First-principles data

CeNO4 (Cmcm), -3% uniaxial strain along [100] | PBE | cell volume per atom: 16.8 A^3/atom
Tl2Pb2CuO6 (I4/mmm), at 5 GPa | r²SCAN | cell volume per atom: 14.3 A^3/atom
InGa2As2Sb (P3m1), -1.2% axial strain in the [1-100] direction | PBEsol | cell volume per atom: 26.4 A^3/atom
In3GaAs2Sb2 (R3m), [11-20] axis strained by +1%, remaining dimensions unchanged | PBE | nearest-neighbor distance averaged over all atoms: 2.695 Å | distance from gallium to the closest atom in its first coordination shell: 2.691 Å | d_max from Ga to its first coordination shell: 2.732 Å
TiS (P-6m2), +2% axial strain in the [0001] direction | PET-OMAD-S (machine-learned potential) (remark: without LO-TO splitting) | highest Γ-point phonon frequency: 383 cm^-1
W4Se5Te3 (P3m1), biaxially strained by -1.2% in the (0001) plane | PBE+D3(BJ) | conduction-band effective mass: 0.45 mₑ
ScAg2 (I4/mmm), +1% axial strain in the [110] direction | PET-OMat-S (machine-learned potential) | cell volume per atom: 19.1 A^3/atom
MgZnO2 (Pm), +0.75% shear deformation between [001] and [010] | PBEsol | calculated VBM–CBM gap: 1.57 eV; vs expt.: MgZnO2 (alloy, P63mc): band gap = 4.5 eV (film)